Simulation summary

* Au3Cu5Sn8 (space group P3m1), neutral Sn vacancy defect (site 6 of 8), 48-atom cell, chemical potentials of the pure elements: HSE06 (remark: doubtful: it includes the strain energy of another functional's geometry) formation energy 1.12 eV
* HfZr5Ru4 (space group P4/mmm), Pt substituting for Ru (site 1 of 2), 12.5% Pt: r2SCAN lattice constant a 3.272 Å, lattice constant c 17.25 Å, mean distance from the doped site to its 8 nearest neighbours 2.847 Å, change in volume per atom 0.726 %
* CsSnFBr2 (space group P2_1/m): r2SCAN formation energy -1.89 eV per atom
* Sc2S3 (space group Fddd): HSE06 calculated widest gap near the Fermi level 2.001 eV, calculated gap between filled and empty levels 2.001 eV; vs measured: band gap 2.53 eV (powder, diffuse reflection spectroscopy)
* SiN2 (space group Pa-3), (110) surface, 7.9 Å film: WC ionization energy 5.40 eV
* BeO (space group F-43m), (110) surface, 8.1 Å film: HSE06 electron affinity 1.03 eV; vs measured: BeO (P63mc): electron affinity 1.5 eV
* Ba2Pd3AuSn4 (space group P-4m2), neutral B interstitial, 30-atom cell, from the pure elements: optB88-vdW (remark: doubtful: it includes the strain energy of another functional's geometry) formation energy 2.34 eV
* Y2HfO5(001) (space group Cmcm), film 10.8 angstroms in thickness: r2SCAN ionization energy 4.70 eV
* Ta5S8 (space group C2/m): PET-MAD-S 1.6 (machine-learned potential) (remark: doubtful: it includes the strain energy of another functional's geometry) formation energy -1.23 eV per atom
* MnFe3PtPd (space group Pmm2), (110) surface, 4.3 Å film: PBEsol calculated band gap 0.00 eV
* TiCo3 (space group I4/mmm), (100) surface, 3.6 Å film: TASK (remark: doubtful) density of states within about 0.2 eV of the Fermi level 0.936 states/eV per atom, spin polarisation near the Fermi level -53.91 %, largest spin moment on one atom 1.763 μB
* CaZr4Zn5 (space group P4/mmm), (110) surface, 9.5 Å film: r2SCAN surface energy 1.47 J/m²